With PET-OMat-S (machine-learned potential), we obtain for rhombohedral Ca2Ni3P in R-3m, rhombohedral a volume per atom of 15 Å³ per atom.

With DFT-LDA, we obtain for cubic RuAgP in F-43m, cubic a volume per atom of 15 Å³ per atom.

Calculations on rhombohedral Ba4BiO6 in R-3c, rhombohedral ((10-10) plane strained biaxially by +2.4%) with HSE06 hybrid DFT yield a volume per atom of 19 Å³ per atom.

With DFT (PBEsol), we obtain for tetragonal Cu7Pb in I4/mmm, tetragonal a volume per atom of 13 Å³ per atom.

Calculations on Pt4NiCu5 in P4/mmm with PET-OMat-S (machine-learned potential) yield a volume per atom of 13 Å³ per atom.

With DFT (PBEsol), we obtain for CrAs2 in P63/mmc a volume per atom of 17 Å³ per atom.

With r2SCAN meta-GGA, we obtain for monoclinic Pb2Sn3HgTe6 in C2/m, monoclinic a volume per atom of 33 Å³ per atom.

Calculations on trigonal RuIr in P-3m1, trigonal ((0001) plane strained biaxially by -2%) with MACE-MPA-0 (machine-learned potential) yield a volume per atom of 14 Å³ per atom.

With PET-OMat-S (machine-learned potential), we obtain for triclinic MnCoPd2Ni8 in P-1, triclinic ((001) plane strained biaxially by +1.6%) a volume per atom of 12 Å³ per atom.

Calculations on CSi4 in I-4m2 with GFN1-xTB (tight binding) yield a volume per atom of 17 Å³ per atom.

Calculations on monoclinic W2VS3Se3 in Cm, monoclinic ((100) plane strained biaxially by -1.5%) with rev-vdW-DF2 yield a volume per atom of 19 Å³ per atom.

With DFT (PBEsol), we obtain for Nb2CrMn in Fm-3m a volume per atom of 14 Å³ per atom.

Calculations on trigonal SnW2Se8 in P-3m1, trigonal with r²SCAN+D3(BJ) yield a volume per atom of 29 Å³ per atom.

With HSE06 hybrid DFT, we obtain for Sc6HfZrO2 in Cm a volume per atom of 19 Å³ per atom.

Calculations on rhombohedral Sb6AlN3As4 in R3m, rhombohedral with DFT (PBEsol) yield a volume per atom of 21 Å³ per atom.

Calculations on orthorhombic TaGe2 in Pnma, orthorhombic (uniaxial [100] strain of +0.5%) with r2SCAN meta-GGA yield a volume per atom of 17 Å³ per atom. Measurements on unstrained TaGe2 (P6222) find a volume of 15.79 Å³/atom (diffraction).